Calculated properties

TlAsCl₄ [#65] / DFT (PBEsol) / atomic volume 30 Å³ per atom
A-type Gd₂O₃ / rigid-ion Morse (force field) / atomic volume 15 Å³ per atom; vs lab value: Gd2O3 (Ia-3): volume = 15.70 Å³/atom (diffraction)
aluminum gallium zinc oxide AlGaZnO₄ [#160] / DFT-LDA / atomic volume 10 Å³ per atom
ordered Hf₀.₅Zr₀.₅O₂ [#11] / SevenNet-0 (machine-learned potential) / atomic volume 12 Å³ per atom
GeC₃ [#115] / DFT-LDA / atomic volume 8 Å³ per atom
silver copper chloride Ag₃Cu₂Cl₅ [#12] / DFT (PBE) / atomic volume 22 Å³ per atom
Al₂InGa₂P₃As₂ [#8] / GFN1-xTB (tight binding) / atomic volume 23 Å³ per atom
Nb6BiSb [Pm-3] / DFT (PBEsol) / atomic volume 18 Å³ per atom
sodium scandium silver oxide NaSc₂AgO₄ [#12] / MACE-MPA-0+D3(BJ) (machine-learned potential) / atomic volume 12 Å³ per atom
LiNbO3-type MnSnO₃ / DFT (PBE) (remark: not the ground state) / atomic volume 12 Å³ per atom; vs lab value: MnSnO3 (R-3): volume = 12.02 Å³/atom (diffraction)
Ti₂CN [#166] / DFT (PBEsol) / atomic volume 10 Å³ per atom
Hf₂CN [#12] / SevenNet-l3i5 (machine-learned potential) / atomic volume 12 Å³ per atom
4H-SnS₂ / PET-MAD-S 1.6+D3(BJ) (machine-learned potential) / atomic volume 23 Å³ per atom
Sr2AsH [P4/mmm] / DFT (PBEsol) / atomic volume 26 Å³ per atom
InGa₃PSb₃ [#6] / vdW-DF-cx / atomic volume 29 Å³ per atom
alpha-Li₂O / SevenNet-l3i5 (machine-learned potential) / atomic volume 8 Å³ per atom; vs lab value: volume = 8.19 Å³/atom (diffraction)
vanadium niobium carbide VNbC₂ [#166] / DFT (PBE) / atomic volume 10 Å³ per atom
TaSi₃C₄ [#156] / GFN1-xTB (tight binding) / atomic volume 12 Å³ per atom
Na₂Sr₆BiSbO₁₂ [#148] / DFT (PBE) / atomic volume 15 Å³ per atom
ordered Na₀.₇₅Li₀.₂₅H [#221] / DFT (PBEsol) / atomic volume 12 Å³ per atom
tetragonal zircon BiVO4 [I41/amd] / PET-OMat-S (machine-learned potential) / atomic volume 15 Å³ per atom; vs lab value: volume = 14.63 Å³/atom (diffraction)
Zn₆SeSTe₄ [#5] / DFT (PBEsol) / atomic volume 25 Å³ per atom
ordered Si₁.₅Ge₀.₅C [#9] / PET-OMat-S (machine-learned potential) / atomic volume 13 Å³ per atom
LiBiCl4 [C2/m] / PBE+D3(BJ) / atomic volume 26 Å³ per atom
Zr3C2N [Immm] / DFT (PBE) / atomic volume 13 Å³ per atom
CsI [Fm-3m] / PET-OMat-S (machine-learned potential) / atomic volume 61 Å³ per atom; vs lab value: CsI (Pm-3m): volume = 47.62 Å³/atom (diffraction)
Ga₃Al₂PSb₃As [#8] / PET-OMat-S (machine-learned potential) / atomic volume 27 Å³ per atom
lead tin bromide PbSnBr₆ [#146] / PBE+D3(BJ) / atomic volume 34 Å³ per atom
pyrite-type NiAs₂ [#205] / PET-OMat-S (machine-learned potential) / atomic volume 16 Å³ per atom; vs lab value: volume = 16.01 Å³/atom (diffraction)
platinum telluride PtTe [#166] / DFT (PBEsol) / atomic volume 22 Å³ per atom; vs lab value: volume = 22.65 Å³/atom (diffraction)
barium calcium titanium oxide BaCaTi₂O₆ [#123] / rigid-ion Morse (force field) / atomic volume 12 Å³ per atom
Au [Fm-3m] / EAM (force field) / atomic volume 18 Å³ per atom; vs lab value: volume = 16.88 Å³/atom (293 K, diffraction)